DFT results

With HSE, we obtain for N<sub>3</sub>VW<sub>2</sub> (space group Cm) (using the TaW<sub>2</sub>N<sub>3</sub> cell parameters) a density of states within about 0.2 eV of the Fermi level of 0.485 states/eV per atom.
With SCAN, we obtain for Ni<sub>2</sub>VZn (space group P4/mmm) (using the VRu<sub>2</sub>Zn cell parameters) a density of states within about 0.2 eV of the Fermi level of 0.723 states/eV per atom, a mean Fermi velocity of 2.676 10⁵ m/s, a spin polarisation near the Fermi level of -1.67 % and a largest spin moment on one atom of 1.397 μB.
Calculations on delafossite CoO<sub>2</sub>Pd with r²SCAN yield a density of states within about 0.2 eV of the Fermi level of 0.122 states/eV per atom, a Drude plasma energy (mean over directions) of 3.772 eV, a Drude plasma energy (in the basal plane) of 4.616 eV, a resistivity times mean free path, ρλ (mean over directions) of 23.30 10⁻¹⁶ Ω m² and a resistivity times mean free path, ρλ (in the basal plane) of 15.56 10⁻¹⁶ Ω m². Measurements on it find a plasma energy of 4.09 eV (single crystal, in the basal plane, Drude fit to the optical conductivity) and a plasma energy of 4.13 eV (in the basal plane, Drude-Lorentz fit to infrared conductivity).
Calculations on CuRhW<sub>2</sub> (space group Pmm2) with r²SCAN yield a density of states within about 0.2 eV of the Fermi level of 0.621 states/eV per atom, a mean Fermi velocity of 4.375 10⁵ m/s, a Drude plasma energy (mean over directions) of 5.245 eV and a resistivity times mean free path, ρλ (mean over directions) of 9.329 10⁻¹⁶ Ω m².
Calculations on Al<sub>2</sub>Co<sub>3</sub>Mo<sub>3</sub> (space group R32) (under 4 GPa) with SG4 yield a density of states within about 0.2 eV of the Fermi level of 0.854 states/eV per atom.
Calculations on Al<sub>2</sub>Ir (space group P-62m) with AM05 yield a density of states within about 0.2 eV of the Fermi level of 0.243 states/eV per atom.
With DFT-LDA, we obtain for Br<sub>6</sub>CsW (space group R-3m) (biaxial ε<sub>∥</sub> = +3%, (0001) plane) a density of states within about 0.2 eV of the Fermi level of 1.084 states/eV per atom, an energy relative to the unstrained cell of 9.087 meV/atom and a mean in-plane stress, positive in tension of 1.418 GPa.
With BLYP, we obtain for In4N3Sb (space group Pm) a density of states within about 0.2 eV of the Fermi level of 0.152 states/eV per atom.